Simulation summary

Ti$_{2}$Pt$_{2}$Ni$_{2}$InAl in P-4m2 by PBEsol -> compression modulus 182 GPa
LaPtPb$_{3}$ in I4mm by HSE06 -> calculated band gap 0.00 eV
K$_{2}$AlTlI$_{6}$ in R3 by HSE06 -> calculated band gap 2.64 eV
Mo$_{3}$W in Fm-3m by LDA (remark: without LO-TO splitting) -> highest optical phonon frequency at Γ 228 1/cm
TaZr$_{2}$Mn in Immm by PBEsol -> frequency of the lowest Γ-point optical mode (negative values denote imaginary frequencies) 93.05 1/cm
Mg$_{3}$CdTe$_{4}$ in P-43m, -1.5% uniaxial strain along [111] by WC -> calculated min. direct gap 1.838 eV [lab value: Mg3CdTe4 (alloy, F-43m): band gap = 2.8 eV (film)]
K$_{2}$Ag$_{2}$ZrS$_{4}$ in C222 by LDA (remark: doubtful) -> direction-averaged hole mass m$_{h}$ (harmonic mean) 0.817 mₑ
Ga$_{2}$AlN$_{2}$P in Imm2, +0.8% biaxial strain in the (001) plane by rMGGAC (remark: doubtful: the run may have ended in a false, metastable or unconverged electronic or spin state) -> calculated band gap 0.96 eV